DFT results

formula; symmetry; system; method; remark; theoretical energy band gap [eV]; measured
Sn3Ge3N8; P-6; -; DFT-PBE; -; 0.56; -
trigonal Sc₂YN₃; P-3m1; uniaxial strain ∥ [1-100]: +1.6%; hybrid DFT (HSE06); doubtful: the step to a band edge, which was taken from another method's bands, may not hold here; 0.89; -
cubic Sn₄Se₃S; Pm-3m; (111) plane strained biaxially by +2.4%; DFT-PBEsol; -; 0.00; unstrained Sn4Se3S (alloy, Pnma): band gap = 0.94 eV (300 K)
In4TeSe2S; P3m1; P3m1 order with 12% unlike pairs; PBE0; -; 1.43; -
tetragonal hafnium germanate (HfGeO₄); P-4m2; under an applied pressure of 5 GPa; DFT-PBE; -; 1.30; -
trigonal Al₂InP₃; P3m1; -; GW (G0W0 from LDA); -; 1.87; -
monoclinic SnSiO₄; P2; under an applied pressure of 3 GPa; DFT-PBE; -; 2.30; -
β-BiI; C2/m; +3.6% biaxial strain in the (100) plane; HSE06@PBE; -; 0.73; unstrained BiI (C2/m): band gap = 0.09 eV (ARPES)